Calculated properties

crystal, symmetry, case, theory, result, experiment
LuF2, "Fm-3m, #225", -, DFT-r2SCAN, largest atomic moment 0.17 μB; magnetisation 0.25 T; size of the spin polarisation at Fermi level 5 %; lead of parallel spins over the best other order 99 meV per magnetic atom, -
Mn2Be, I4/mcm, no spin, DFT-r2SCAN, density 7.09 g/cm³; cohesive energy 3.21 eV/atom; states at Fermi level 0.92 per eV per atom, -
ramsdellite MnO2, Pnma, element: Li, r²SCAN+U, mean binding energy of Li in the voids 3.27 eV per atom; mean voltage on filling with Li 3.27 V; swelling on filling with Li 14.7 %; Li atoms taken up per formula unit 0.5; energy above rivals once filled with Li 35 meV per atom, -
RbPaS3, "C2/m, #12", -, DFT-r2SCAN, energy of formation -1.76 eV/atom, -
TiNbMo, "P4/nmm, #129", -, DFT-r2SCAN, energy of formation -0.07 eV/atom, -
AgAs2O6, C2/m, bands: r2scan, constrained RPA (on r²SCAN's bands without spin), repulsion U in the frontier d bands by constrained RPA 1.7 eV; ratio U/W of the frontier d bands by constrained RPA 1.37; ratio of the cost of moving an electron between two ions to its orbitals' spread by hopping 1.49, -
GdPS, "Pnma, #62", -, DFT-PBE, net moment 0.00 μB/atom, -
YCoNi2, "R-3m, #166", -, DFT-PBEsol, volume 13.8 Å³/atom, -
vacancy-ordered double perovskite cesium tin(IV) chloride, -, -, DFT-r2SCAN, energy of formation -1.80 eV/atom, -
KZn4Sb3, "P4/mmm, #123", -, r²SCAN+rVV10, density 5.38 g/cm³; energy above competing phases 26 meV/atom; cohesive energy 2.19 eV/atom; states at Fermi level 0.12 per eV per atom, -
Ta3W6As, "P4/nmm, #129", -, DFT-r2SCAN, density 17.24 g/cm³; energy above competing phases 48 meV/atom; cohesive energy 7.61 eV/atom; states at Fermi level 0.27 per eV per atom, -
eta-manganese(II) nitride, -, -, r²SCAN+rVV10, volume 10.4 Å³/atom, -
ScOsO4, "P2/c, #13", -, DFT-r2SCAN, net moment 0.00 μB/atom, -
Nb3C, "P6_3/mmc, #194", -, "a learned potential, on a structure that the potential relaxed and DFT didn't", "volume by a learned potential, on a structure that it relaxed and DFT didn't 15.15 Å³ per atom; formation energy by a learned potential, on a structure that it relaxed and DFT didn't -0.309 eV per atom; energy above rivals by a learned potential, on a structure that it relaxed and DFT didn't 148 meV per atom", -
CoRuMoO6, P42nm, -, r²SCAN+rVV10, largest atomic moment 0.57 μB; magnetisation 0.13 T; size of the spin polarisation at Fermi level 100 %; lead of parallel spins over the best other order 21.8 meV per magnetic atom, -
rubidium calcium hydride, "Pm-3m, #221", -, DFT-r2SCAN, density 2.32 g/cm³; energy above competing phases 9 meV/atom; cohesive energy 2.46 eV/atom, -
Ba2SrCl6, P-3m1, -, r²SCAN+rVV10, volume 30.8 Å³/atom, -
CsLaMnSe3, "Cmcm, #63", -, r²SCAN+rVV10, volume 32.8 Å³/atom, -
MnNiBeAl, F-43m, -, DFT-r2SCAN, volume 11.5 Å³/atom, -
KBiO2, "R-3m, #166", -, DFT-r2SCAN, volume 17.4 Å³/atom, KBiO2 (C2/c): volume 18.92 Å³/atom (diffraction)
CdP2O6, P212121, -, DFT-r2SCAN, energy of formation -2.16 eV/atom, -
ReRu2Rh2Ir3, Cmmm, -, DFT-PBE, volume 14.2 Å³/atom, -
CoMnFeO4, P4122, -, r²SCAN+U, calculated least direct gap 1.03 eV, -
TaBr2F2, Cmce, -, r²SCAN+rVV10, largest altermagnetic splitting 0.03 eV; mean altermagnetic splitting 0.011 eV; lead of the best altermagnetic order over the best other 0.0 meV per magnetic atom, -
VMo4B14, "P-6m2, #187", -, DFT-PBE, volume 8.4 Å³/atom, -
Li2YPb, "P6_3/mmc, #194", -, "the learned potential PET-MAD, at its own relaxed structure and not DFT's", volume by a learned potential 20.55 Å³ per atom; formation energy by a learned potential -0.323 eV per atom; energy above rivals by a learned potential 183 meV per atom, -
IrPt2B2, "P6_3/mmc, #194", -, DFT (LDA), net moment 0.00 μB/atom, -
CsBaCo4As4, Cmmm, -, DFT-r2SCAN, volume 20.6 Å³/atom, -
cubic perovskite thallium manganese fluoride, -, -, DFT-HSE06, largest atomic moment 4.29 μB; magnetisation 0.00 T; lead of parallel spins over the best other order -26 meV per magnetic atom, "ordered moment 4.9 μB (for Mn, neutron powder diffraction)"
RbCa2BrF4, "P4mm, #99", -, r²SCAN+rVV10, density 3.58 g/cm³; energy above competing phases 136 meV/atom; cohesive energy 4.86 eV/atom, -
La2Rh2Cl, "P-6m2, #187", -, r²SCAN+rVV10, volume 25.5 Å³/atom, -
Cs2RbYI6, "Fm-3m, #225", -, DFT-HSE06, calculated least direct gap 4.39 eV, -